DFT results

Formula	Space group	Theory	Result	expt.
CoNiV4O12	C2	PBE+U	net magnetic moment μ 0.06 Bohr magnetons per atom	-
rock-salt CsCl	Fm-3m	PBEsol	volume 41.0 Å³ per atom	volume = 43.24 Å³/atom (diffraction)